In experiments on CdSe (phase not stated), the band gap is 1.8 eV (300 K, direct; wurtzite or zinc blende not distinguished). According to PBE, hexagonal CdSe (space group P63/mmc) has a computed band gap of 0.00 eV.
Experimentally, Bi2OS2 (P4/nmm) has a band gap of 0.99 eV (tetragonal layered, CeOBiS2 type, powder, diffuse reflectance). At the rev-vdW-DF2 level, tetragonal Bi2OS2 (space group P4/nmm) shows a computed band gap of 0.91 eV.